First-principles data

When the scandium zirconium phosphide ScZrP2 (R-3m, no. 166) (uniaxial strain ε = +1.2% along [0001]) is calculated with DFT (PBEsol), the average volume per atom is 18.0 Å³ per atom.

Measurements on CuAlO2 (R-3m) find a volume of 10.04 Å³/atom (diffraction). When beta-copper aluminum dioxide is calculated with MACE-MPA-0 (machine-learned potential), the average volume per atom is 11.4 Å³ per atom.

We ran r2SCAN meta-GGA on intermetallic Hf2Au2Al3Ga (Fmmm, no. 69) and found that its average volume per atom is 17.0 Å³ per atom.

Experiment gives C6H18SSi2 (C2/c) at ambient pressure a volume of 10.43 Å³/atom (100 K, diffraction). When C6H18SSi2 (C2/c, no. 15) (pressure: 6 GPa) is calculated with r2SCAN+rVV10, the average volume per atom is 7.4 Å³ per atom.

When the scandium indium gallium nitride Sc2In3Ga2N7 (I4mm, no. 107) (pressure: 2 GPa) is calculated with DFT (PBEsol), the average volume per atom is 11.3 Å³ per atom.

We ran r2SCAN meta-GGA on intermetallic Ir3Cd7 (Im-3m, no. 229) and found that its average volume per atom is 21.0 Å³ per atom.

When Mn5SeTe4 (I-4m2) (spins alternating (110) planes) is calculated with DFT (PBEsol), the average volume per atom is 27.5 Å³ per atom.

We ran DFT (PBEsol) on In5AlP4Sb2 (Cm, no. 8) (uniaxial strain ε = +0.5% along [010]) and found that its average volume per atom is 27.5 Å³ per atom.

When Sn8Si7C (R3m) (at 4 GPa) is calculated with MACE-MPA-0 (machine-learned potential), the average volume per atom is 24.6 Å³ per atom.

We ran r2SCAN+rVV10 on the titanium palladium telluride TiPdTe4 (Cm, no. 8) and found that its average volume per atom is 26.7 Å³ per atom.

When WMo2TaSe8 (P3m1) is calculated with HSE06+D3(BJ), the average volume per atom is 19.3 Å³ per atom.

When FeGe2 (iron digermanide) (P42/mnm, no. 136) is calculated with rSCAN, the average volume per atom is 16.3 Å³ per atom.

When Cr2Ir (Cmcm) (+1.5% biaxial strain in the (001) plane) is calculated with r2SCAN meta-GGA, the average volume per atom is 12.7 Å³ per atom.

When RuCuC5N6O (I4mm, no. 107) is calculated with r2SCAN meta-GGA, the average volume per atom is 21.1 Å³ per atom.

We ran PET-OMat-S (machine-learned potential) on the lanthanum ruthenium carbide LaRuC2 (P41, no. 76) and found that its average volume per atom is 15.2 Å³ per atom.

When intermetallic Hf4TiAl3 (Fmmm, no. 69) (under biaxial strain of +3% in the (001) plane) is calculated with r2SCAN meta-GGA, the average volume per atom is 19.4 Å³ per atom.

When the magnesium molybdenum oxide Mg3MoO6 (R3, no. 146) is calculated with MACE-MPA-0 (machine-learned potential), the average volume per atom is 11.0 Å³ per atom.

When In2Ga2Sb3As (R3m, no. 160) is calculated with r2SCAN meta-GGA, the average volume per atom is 30.5 Å³ per atom.

When the titanium selenide Ti2Se3 (R-3m, no. 166) (uniaxial strain ε = +2% along [11-20]) is calculated with optB88-vdW, the average volume per atom is 21.2 Å³ per atom.

We ran r2SCAN+SOC on the lithium tantalum bismuth oxide Li6TaBiO8 (Fmm2, no. 42) (uniaxial strain ε = -2% along [010]) and found that its average volume per atom is 9.6 Å³ per atom.

As measured, unstrained C8H8OS2 (P-1) has a volume of 10.56 Å³/atom (123 K, diffraction). When C8H8OS2 (P-1, no. 2) (under biaxial strain of +0.5% in the (001) plane) is calculated with rVV10, the average volume per atom is 10.3 Å³ per atom.

When intermetallic Co2AgNi5 (P2, no. 3) (under biaxial strain of -0.75% in the (001) plane) is calculated with r2SCAN meta-GGA, the average volume per atom is 11.3 Å³ per atom.

When LaCdSbS (R-3m) is calculated with DFT (PBEsol), the average volume per atom is 27.7 Å³ per atom.

When YLuZr6Cu4 (I4mm) is calculated with DFT (PBEsol), the average volume per atom is 19.5 Å³ per atom.